DFT results

Ca2BiNbO6 [Pmm2] / rVV10 / lowest optical phonon at the zone centre (negative if imaginary) -135.2 cm⁻¹
EuCa2Ge3O9 [P-1] / PBE+U / theoretical gap between filled and empty bands at the mesh's k-points, which can be wider than the band gap (0 if under 0.1 eV) 0.66 eV
rocksalt InSb, uniaxial [111] strain of +1%, laterally clamped / DFT (PBE) / theoretical band gap 0.00 eV [measured: unstrained InSb (zinc blende, F-43m): band gap = 0.17 eV (300 K, FTIR transmittance)]
ordered CdS0.25Se0.5Te0.25 [Pmm2], uniaxial [010] strain of +2%, laterally clamped / DFT (PBEsol) / energy relative to the unstrained cell 2.297 meV/atom / uniaxial stress, positive in tension 1.501 GPa
Al6N5P [P3m1] / PBE+D3 / density of states within about 0.4 eV of the Fermi level 0.072 states/eV per atom
ordered PdSi0.5Ge0.5 [P2_1], ε_[010] = -1%, uniaxial / DFT (PBE) / lattice constant a 4.980 Å / lattice constant b 4.675 Å / lattice constant c 5.463 Å / density 8.241 g/cm³ / mean distance to the nearest neighbour 2.493 Å / shortest distance from Pd to its first shell of neighbours 2.435 Å
ordered Mg0.6Zn0.4S [I4/mmm] / PBE+D3(BJ) / energy of formation -1.20 eV per atom
Sc2GaAl2Sb5 [Cm], ordered Cm structure with 50% unlike-atom pairs / DFT-LDA / mean electron mass 0.66 electron masses
ordered In0.5Al0.5N [P-6m2] / DFT (PBE) / theoretical smallest direct gap 1.133 eV [measured: In0.5Al0.5N (alloy, wurtzite, P63mc): optical gap = 2.56 eV (film, sputtered on sapphire, degenerate n-type 10^20-10^21 cm-3, Burstein-Moss shifted)]
ZrTeSe5 [Amm2] / DFT (PBEsol) / density 4.552 g/cm³ / mean distance to the nearest neighbour 2.591 Å / lattice constant a 4.800 Å / lattice constant b 5.472 Å / lattice constant c 17.05 Å / mean distance from the Se site to its first shell of neighbours 2.644 Å
CaCO3 [Pnma], +2% biaxial strain in the (010) plane / HSE06@PBE / theoretical smallest direct gap 6.848 eV
Pt5Si6 [C2/c], pressurized to 6 GPa / DFT (PBEsol) / density of states within about 0.4 eV of the Fermi level 0.317 states/eV per atom
YAlBN3 [P3m1] / vdW-DF-C09 / theoretical band gap 1.48 eV
KFeSe2 [C2/c], (001)-plane biaxial strain: +1.5%, cell clamped out of plane / DFT-LDA / hole mass (harmonic mean over directions) 0.950 m_e / largest spin moment on one atom 2.967 μB [measured: unstrained KFeSe2 (C2/c): ordered moment = 3 μB (for Fe, moment perpendicular to chain)]
ZrSiC2 [R3m], +1.2% isotropic strain within the (0001) plane / LDA (VWN) / theoretical band gap 0.98 eV
BaSb2 [P6/mmm] / PBE+D3 / elastic Debye temperature 133.5 K